r2SCAN+rVV10 gives BaSnO3 (#12) (remark: without LO-TO splitting) an ω_max(Γ) of 697 cm^-1. Measurements on BaSnO3 (cubic perovskite, Pm-3m) find a highest zone-centre phonon of 723 cm⁻¹ (single crystal, LO3 mode, flux-grown, far-IR spectroscopy).

TASK gives ordered In0.75Al0.25As0.25Sb0.75 (#160) (remark: doubtful: the gap is so narrow that the bands may be inverted) an electron effective mass of 0.04 m0.

GLLB-SC gives MgGeN2 (I-42d) (at 3 GPa) a calculated minimum vertical band gap of 4.721 eV. In the lab, MgGeN2 (Pna21) shows a band gap of 4.28 eV (film, optical transmittance).

r2SCAN predicts that ordered Ga0.5Al0.5P0.5Sb0.5 (#24) has an atomic volume of 24.5 Å3/atom.